Computed values

When Pt$_{2}$InSn [No. 123] is calculated with HSE06 (remark: without LO-TO splitting), the highest zone-center phonon is 156 cm-1.

We ran optB88-vdW on W2Se3Te [P3m1] (-1.5% biaxial strain in the (0001) plane) (remark: without LO-TO splitting) and found that its highest zone-center phonon is 293 cm-1.

When CsMg$_{4}$PAs$_{2}$ [No. 123] is calculated with vdW-DF3-opt1 (remark: without LO-TO splitting), the highest zone-center phonon is 319 cm-1.

We ran PBEsol on Cd$_{2}$SnS$_{2}$Te [No. 156] (on the lattice of Cd2ZnS2Te) (remark: without LO-TO splitting) and found that its highest zone-center phonon is 321 cm-1.

We ran SevenNet-l3i5+D3(BJ) (machine-learned potential) on BaPtAs2O8 [C2/m] (remark: without LO-TO splitting) and found that its highest zone-center phonon is 871 cm-1.

When MgScZnSn [No. 216] is calculated with HSE06 (remark: without LO-TO splitting), the highest zone-center phonon is 200 cm-1.

We ran PBEsol on K$_{2}$Mg$_{2}$PAs [No. 99] (remark: without LO-TO splitting) and found that its highest zone-center phonon is 321 cm-1.

We ran PET-OMat-S (machine-learned potential) on WFeIrRh [I-4m2] (remark: without LO-TO splitting) and found that its highest zone-center phonon is 224 cm-1.

We ran r²SCAN on YCo$_{2}$NiB [No. 123] (remark: without LO-TO splitting) and found that its highest zone-center phonon is 607 cm-1.

We ran PBEsol on AuAlS2 [C2/c] (+1.5% biaxial strain in the (001) plane, other dimensions held) (remark: without LO-TO splitting) and found that its highest zone-center phonon is 441 cm-1.

When Be$_{2}$CdZn$_{2}$Te$_{5}$ [No. 160] is calculated with r²SCAN (remark: without LO-TO splitting), the highest zone-center phonon is 475 cm-1.

When CdZnAl$_{4}$O$_{8}$ [No. 160] is calculated with r²SCAN (remark: without LO-TO splitting), the highest zone-center phonon is 847 cm-1.

We ran HSE06+D3(BJ) on Ta$_{2}$Se [No. 129] (remark: without LO-TO splitting) and found that its highest zone-center phonon is 234 cm-1.

We ran PBEsol on KTlTeSe$_{4}$ [No. 8] (+0.8% biaxial strain in the (001) plane) (remark: without LO-TO splitting) and found that its highest zone-center phonon is 234 cm-1.

We ran PET-MAD-S 1.6 (machine-learned potential) on ordered InP$_{0.75}$Sb$_{0.25}$ [No. 160] (remark: without LO-TO splitting) and found that its highest zone-center phonon is 328 cm-1.

We ran WC on KIF$_{2}$ [No. 194] (remark: without LO-TO splitting) and found that its highest zone-center phonon is 471 cm-1.

We ran SevenNet-0 (machine-learned potential) on Ba$_{2}$AgAuSb$_{2}$ [No. 7] (+0.5% uniaxial strain along [100]) (remark: without LO-TO splitting) and found that its highest zone-center phonon is 133 cm-1.

We ran HSE06 on HfAlC2 [P4/mmm] (remark: without LO-TO splitting) and found that its highest zone-center phonon is 660 cm-1.

We ran optB88-vdW on PdSbAs [No. 31] (remark: without LO-TO splitting) and found that its highest zone-center phonon is 211 cm-1.

When InGa$_{2}$BAs$_{4}$ [No. 160] (-2.4% biaxial strain in the (0001) plane) is calculated with PBEsol (remark: without LO-TO splitting), the highest zone-center phonon is 617 cm-1.

When RbMgTlF4 [I4mm] (-1.2% biaxial strain in the (001) plane) is calculated with PBEsol (remark: without LO-TO splitting), the highest zone-center phonon is 469 cm-1.

When HfWS2Te2 [P-6m2] is calculated with r2SCAN+rVV10 (remark: without LO-TO splitting), the highest zone-center phonon is 377 cm-1.

When Li$_{2}$SrTiO$_{4}$ [No. 121] is calculated with LDA+U (remark: without LO-TO splitting), the highest zone-center phonon is 700 cm-1.

When ZrCoZn [No. 63] is calculated with MACE-MPA-0 (machine-learned potential) (remark: without LO-TO splitting), the highest zone-center phonon is 231 cm-1.

When YLuV$_{2}$O$_{8}$ [No. 82] is calculated with r2SCAN+D3(BJ)-ATM (remark: without LO-TO splitting), the highest zone-center phonon is 849 cm-1.

When Al2SnS [I-42d] is calculated with PBEsol (remark: without LO-TO splitting), the highest zone-center phonon is 340 cm-1.

We ran r²SCAN on A15 V3Si [Pm-3n] (remark: without LO-TO splitting) and found that its highest zone-center phonon is 351 cm-1.

We ran PET-OMAD-S (machine-learned potential) on Zn$_{2}$Hg$_{4}$Se$_{3}$S$_{3}$ [No. 1] (on the lattice of Cd2Hg4Se3S3) (remark: without LO-TO splitting) and found that its highest zone-center phonon is 258 cm-1.

We ran PBEsol on Cu$_{2}$HgGeS$_{2}$Te$_{2}$ [No. 5] (remark: without LO-TO splitting) and found that its highest zone-center phonon is 331 cm-1.

When ordered Mo$_{0.75}$W$_{0.25}$O$_{3}$ [No. 8] (-1.2% biaxial strain in the (001) plane) is calculated with r²SCAN (remark: without LO-TO splitting), the highest zone-center phonon is 1042 cm-1.

We ran PBEsol on HgTe [P42/mnm] (+0.5% biaxial strain in the (001) plane) (remark: without LO-TO splitting) and found that its highest zone-center phonon is 137 cm-1. Measurements on HgTe (zinc blende, F-43m) find a highest zone-centre phonon of 116 cm⁻¹ (film, 1.5 K, resonant Raman scattering).

When wolframite NiWO$_{4}$ (-3% biaxial strain in the (100) plane) is calculated with r²SCAN (remark: not the ground state; without LO-TO splitting), the highest zone-center phonon is 885 cm-1. Measurements on unstrained NiWO4 (monoclinic wolframite, P2/c) find a highest zone-centre phonon of 892 cm⁻¹ (single crystal, 300 K, polarized Raman scattering).